DFT results

compound & space group & case & theory & result & experiment \\
\hline
Cr2SbO6 & P-31c & - & PBE & theoretical density 5.67 g/cc; ΔE vs. competing phases 117 meV atom⁻¹; cohesive energy of the solid 4.89 eV per atom; DOS(E_F) 0.53 per eV per atom & - \\
S2N2 & P21/c & - & HSE06 & theoretical band gap 3.82 eV & - \\
Ba2Lu2S5 & Amm2 & - & r2SCAN with spin-orbit coupling & Rashba parameter at the conduction band minimum (r2SCAN) 0.01 eV Å; r2SCAN VBM valley splitting 0.000 meV & - \\
CaRu2B2 & I4/mmm & spin-restricted & r2SCAN & enthalpy of formation -0.42 eV per atom & - \\
K6CuSi2O8 & P-1 & - & r2SCAN & theoretical density 2.78 g/cc; ΔE vs. competing phases -7 meV atom⁻¹; cohesive energy of the solid 4.60 eV per atom & - \\
Ca2Ni5O8 & Immm & - & r2SCAN+U & theoretical band gap 0.00 eV & - \\
CsLiNb2O6 & P-3 & - & r2SCAN+rVV10 & elastic shear modulus 25 GPa; Young modulus 65 GPa & - \\
Be2MnO3 & Cc & - & r2SCAN+U+rVV10 & theoretical min. direct gap 3.55 eV & - \\
laurionite (Pb(OH)Cl) & - & - & r2SCANh & volume 17.6 Å^3/atom & volume = 17.33 Å³/atom (diffraction) \\
NaHF2 & I4/m & - & PBE & volume 18.1 Å^3/atom & NaHF2 (R-3m): volume = 11.98 Å³/atom (diffraction) \\
Ti2Rh6B & Fm-3m & - & PBE & elastic shear modulus 113.4 GPa; Young modulus 292 GPa & - \\
In3GaS4 & Cm & - & r2SCAN & volume 26.2 Å^3/atom & - \\